compound & space group & case & method & remark & result & experiment \\
\hline
wurtzite LiF & - & chlorine dopant on a fluorine site (Cl_F), 1 in 18 & HSE06@PBE & - & computed widest band gap in the vicinity of the Fermi level 8.307 eV; computed highest occupied to lowest unoccupied eigenvalue gap 8.307 eV & undoped LiF (Fm-3m): band gap = 14.0 eV (approximate value) \\
rhombohedral In₇PAs₆ & #146 & - & HSE06 & - & computed widest band gap in the vicinity of the Fermi level 0.500 eV; computed highest occupied to lowest unoccupied eigenvalue gap 0.500 eV & - \\
trigonal MgZn₂S₂Se & #156 & neutral interstitial magnesium (Mgᵢ), 24-atom cell & PBE+D4 & - & computed widest band gap in the vicinity of the Fermi level 0.693 eV; computed highest occupied to lowest unoccupied eigenvalue gap 0.259 eV & - \\
rock-salt PbTe & Fm-3m & - & HSE06@PBE & - & computed widest band gap in the vicinity of the Fermi level 1.109 eV; computed highest occupied to lowest unoccupied eigenvalue gap 1.109 eV & band gap = 0.32 eV (direct) \\
monoclinic Ga₂Al₂SnO₈ & #12 & chlorine dopant on an oxygen site (Cl_O) (site 2 of 4), 2.5% Cl & r²SCAN & - & computed widest band gap in the vicinity of the Fermi level 3.444 eV; computed highest occupied to lowest unoccupied eigenvalue gap 0.000 eV & - \\
orthorhombic W₃MoSe₆Te₂ & #25 & antimony dopant on a tellurium site (Sb_Te), 1 in 4 & PBE & doubtful: the moment doesn't fit the electron count, so bands are partly filled on this k-mesh & computed widest band gap in the vicinity of the Fermi level 0.431 eV; computed highest occupied to lowest unoccupied eigenvalue gap 0.000 eV & - \\
hexagonal Ga₂SeS & #187 & neutral sulfur antisite on the selenium site (S_Se), 32-atom cell & PBE+D3(BJ) & - & computed widest band gap in the vicinity of the Fermi level 1.059 eV; computed highest occupied to lowest unoccupied eigenvalue gap 1.059 eV & - \\
Al3SbAs2 & Imm2 & S substituting for Sb, 1 in 5 & mBJ & - & computed widest band gap in the vicinity of the Fermi level 1.831 eV; computed highest occupied to lowest unoccupied eigenvalue gap 0.000 eV & - \\
trigonal Ga₂AlP₃ & #156 & - & LDA & - & computed widest band gap in the vicinity of the Fermi level 1.514 eV; computed highest occupied to lowest unoccupied eigenvalue gap 1.514 eV & - \\
tetragonal AlPO₄ & #82 & under -1% of biaxial strain in the (001) plane & HSE06@PBE & - & computed widest band gap in the vicinity of the Fermi level 7.633 eV; computed highest occupied to lowest unoccupied eigenvalue gap 7.633 eV & unstrained AlPO4 (phase not stated): optical gap = 8.1 eV \\
Sc3Al2N5 & R-3m & - & PBE0 & - & computed widest band gap in the vicinity of the Fermi level 2.228 eV; computed highest occupied to lowest unoccupied eigenvalue gap 2.228 eV & - \\
tetragonal CdCr₂S₄ & #141 & aluminum dopant on a cadmium site (Al_Cd), 1 in 4 & HSE06 & doubtful: the moment doesn't fit the electron count, so bands are partly filled on this k-mesh & computed widest band gap in the vicinity of the Fermi level 1.668 eV; computed highest occupied to lowest unoccupied eigenvalue gap 0.000 eV; cell spin magnetic moment 24.5 μ_B; highest spin moment of any atom 3.220 μ_B & undoped CdCr2S4 (spinel, Fd-3m): optical gap = 1.57 eV (absorption edge) \\
Sr2SnS4 & Ama2 & neutral Sn vacancy, 28-atom cell & r²SCAN & - & computed widest band gap in the vicinity of the Fermi level 1.597 eV; computed highest occupied to lowest unoccupied eigenvalue gap 1.597 eV & - \\
rhombohedral LaSc₂RuO₆ & #146 & zirconium dopant on a scandium site (Zr_Sc) (site 2 of 2), 25% Zr & PBE & - & computed widest band gap in the vicinity of the Fermi level 1.488 eV; computed highest occupied to lowest unoccupied eigenvalue gap 0.000 eV & - \\
Sn2ZnO3 & - & sheet & r²SCAN & doubtful: it relaxed to a cell whose proportions differ from the given one's by over 8% & computed widest band gap in the vicinity of the Fermi level 2.659 eV; computed highest occupied to lowest unoccupied eigenvalue gap 2.659 eV & - \\
Al2AsSb & R3m & neutral Sb vacancy, 28-atom cell & PBE+D3 & doubtful: the moment doesn't fit the electron count, so bands are partly filled on this k-mesh & computed widest band gap in the vicinity of the Fermi level 0.770 eV; computed highest occupied to lowest unoccupied eigenvalue gap 0.000 eV & - \\
trigonal Hf₂ZrS₃Se₃ & #156 & neutral zirconium antisite on the hafnium site (Zr_Hf) (site 1 of 2), 36-atom cell & PBE0@PBE & - & computed widest band gap in the vicinity of the Fermi level 2.148 eV; computed highest occupied to lowest unoccupied eigenvalue gap 2.148 eV & - \\
HfSnS3Se & P3m1 & neutral S vacancy (site 1 of 3), 24-atom cell & PBEsol0 & - & computed widest band gap in the vicinity of the Fermi level 1.968 eV; computed highest occupied to lowest unoccupied eigenvalue gap 1.968 eV & - \\
trigonal CdHgZnTe₃ & #156 & neutral tellurium vacancy (V_Te) (next to 3 Hg and 1 Zn), 24-atom cell & HSE06@PBE & - & computed widest band gap in the vicinity of the Fermi level 1.482 eV; computed highest occupied to lowest unoccupied eigenvalue gap 1.482 eV & - \\
KICl2 & P21/c & neutral Cl-on-I antisite (3-fold site), 32-atom cell & B3LYP & - & computed widest band gap in the vicinity of the Fermi level 3.613 eV; computed highest occupied to lowest unoccupied eigenvalue gap 3.613 eV & - \\
trigonal InGaAlAs₃ & #156 & - & r2SCANh & - & computed widest band gap in the vicinity of the Fermi level 1.127 eV; computed highest occupied to lowest unoccupied eigenvalue gap 1.127 eV & - \\
Hf2GeSiO8 & I-4 & - & HSE06@PBE & - & computed widest band gap in the vicinity of the Fermi level 6.340 eV; computed highest occupied to lowest unoccupied eigenvalue gap 6.340 eV & - \\
monoclinic GaAl₇N₈ & #8 & silicon dopant on a nitrogen site (Si_N) (site 4 of 8), 6.25% Si & LDA & doubtful & computed widest band gap in the vicinity of the Fermi level 0.741 eV & - \\
hexagonal MoWSe₄ & #187 & - & LDA & - & computed widest band gap in the vicinity of the Fermi level 0.732 eV; computed highest occupied to lowest unoccupied eigenvalue gap 0.732 eV & Mo0.5W0.5Se2 (monolayer, P63/mmc): optical gap = 1.57 eV (monolayer, 300 K, photoluminescence) \\